Computed values

When WNi3Cu2 in P4/mmm is calculated with r2SCAN, the e-ph resistivity at room temperature (I ∥ ab) is 13.81 micro-ohm cm, the phonon-limited resistivity along the c axis at room temperature is 13.96 micro-ohm cm, the electron-phonon coupling strength λ is 0.302 and the electronic mean free path ℓ at room temperature is 8.005 nm. When BaSrZn2O4 in Pmn21 is calculated with HSE06 (remark: doubtful: it includes the strain energy of another functional's geometry), the mixing energy relative to SrZnO2 and BaZnO2 in the Pnma structure is 12.28 meV/atom. When TaPdCu in P-6m2 is calculated with HSE06, the min. optical phonon freq. at Γ (imag. as negative) is 47.24 cm-1. We ran PET-MAD-S 1.6+D3(BJ) (machine-learned potential) on InGa2As3 in C222 and found that its heat of formation is -0.40 eV atom⁻¹. When BiAsSe in C2/m (at 2 GPa) is calculated with BEEF-vdW, the min. optical phonon freq. at Γ (imag. as negative) is -40.54 cm-1. When Sn5S2Se2Te in R3m (same cell size and shape as Pb5S2Se2Te) is calculated with HSE06, the calculated Eg^dir is 0.495 eV. We ran GW (G0W0@HSE06) on BaH2CdO2Cl2 in P3m1 and found that its calculated Eg^dir is 5.676 eV. When PtAuAgIn in P42/mmc is calculated with HSE06, the heat of formation is -0.27 eV atom⁻¹. When Ta3MoAu2 in Amm2 is calculated with rSCAN, the density of states within about 0.4 eV of the Fermi energy is 0.606 states/eV per atom. We ran PBEsol on YCuGa5 in P4/mmm and found that its bulk resistivity at room temperature is 20.6 micro-ohm cm. When Ra2YMoO6 in Fm-3m is calculated with PET-MAD-S 1.6 (machine-learned potential), the min. optical phonon freq. at Γ (imag. as negative) is 93.16 cm-1. When Ti2NbZn in I4/mmm is calculated with LDA, the heat of formation is -0.10 eV atom⁻¹. We ran HSE06 on ZrPd2P2 in P-3m1 and found that its calculated Eg is 0.00 eV. We ran r2SCAN+SOC on Y3PdAl3Si2 in P-62m and found that its volume is 19.4 Å^3/atom. We ran BEEF-vdW on Cu3Au-type Cu3Pt and found that its volume is 13.3 Å^3/atom. When Zr3S5Te in P3m1 is calculated with HSE06+D3(BJ), the heat of formation is -1.72 eV atom⁻¹. When Pd2Cu3In3 in P-62m is calculated with r2SCAN, the heat of formation is -0.19 eV atom⁻¹. We ran HSE06 on TiAu4 in I4/m (under uniaxial strain of +0.75% in the [100] direction) and found that its density of states within about 0.2 eV of the Fermi energy is 0.322 states/eV per atom, its strain energy is 0.192 meV/atom and its tension-positive uniaxial stress is 0.602 GPa. When B2NP in P3m1 (+3% biaxial strain in the (10-10) plane) is calculated with PBEsol, the calculated Eg is 0.00 eV. We ran EAM (force field) on ZrTi2W in P4/mmm and found that its Voigt–Reuss–Hill shear modulus is 57.67 GPa, its E_Hill is 154.0 GPa, its C11 is 195.0 GPa, its C12 is 140.3 GPa, its C13 is 138.1 GPa and its C33 is 181.9 GPa. When Ag2GaBO4 in I-4 is calculated with HSE06, the calculated Eg^dir is 2.454 eV. When Fe3Ge in Fm-3m (+2.4% uniaxial strain along [111], other dimensions held) is calculated with r2SCAN+rVV10, the density of states within about 0.2 eV of the Fermi energy is 0.815 states/eV per atom, the mean Fermi speed is 3.429 10⁵ m/s, the spin polarization around the Fermi energy is -53.45 %, the largest local magnetic moment (spin contribution) is 2.720 Bohr magnetons, the strain energy is 5.733 meV/atom and the tension-positive uniaxial stress is 6.166 GPa. In experiments on unstrained Fe3Ge (Pm-3m), the ordered moment is 2.2 μB (for Fe, magnetization and Mossbauer spectroscopy). When RbKAgRhH6 in P3m1 is calculated with r2SCAN, the mean electronic dielectric constant ε∞ is 3.413, the mean long-wavelength refractive index is 1.847 and the birefringence (ne − no) is 0.401. We ran PBEsol on SrTa2O6 in C2/m and found that its min. optical phonon freq. at Γ (imag. as negative) is 102.5 cm-1, its mean electronic dielectric constant ε∞ is 3.894 and its mean long-wavelength refractive index is 1.973. We ran LDA on CaZn3SeTeS2 in Pmm2 and found that its volume is 23.7 Å^3/atom. When rocksalt MgO (under uniaxial strain of -0.8% in the [110] direction) is calculated with QSGW, the calculated Eg^dir is 9.024 eV. Measurements on unstrained MgO (rock salt, Fm-3m) find a band gap of 7.7 eV. We ran HSE06 on NaRa2O6Br in Fm-3m (-1.5% biaxial strain in the (001) plane, other dimensions held) (remark: without LO-TO splitting) and found that its highest-frequency Γ mode without LO–TO splitting is 684 cm-1. We ran r2SCAN on RaTiO3 in Pm-3m (same cell size and shape as RaHfO3) and found that its calculated Eg is 1.82 eV. We ran r2SCAN on Ti2Co in I4/mmm (at 2 GPa) and found that its unit-cell edge length a is 2.990 Å, its c is 9.556 Å, its density is 6.011 g/cm^3, its mean NN distance is 2.582 Å, its distance from cobalt to the closest atom in its first coordination shell is 2.582 Å and its maximum first-shell Co–neighbour separation r_max is 2.582 Å. When Mn2PtNi9 in P-3m1 is calculated with SOGGA11, the volume is 12.5 Å^3/atom. When In2PAs in P21/m is calculated with LDA (remark: without LO-TO splitting), the highest-frequency Γ mode without LO–TO splitting is 365 cm-1. We ran r2SCAN on NaLiNb2O4 in P-3m1 (periodic 1/1 multilayer) and found that its mh* (harmonic average over directions) is 0.666 m0.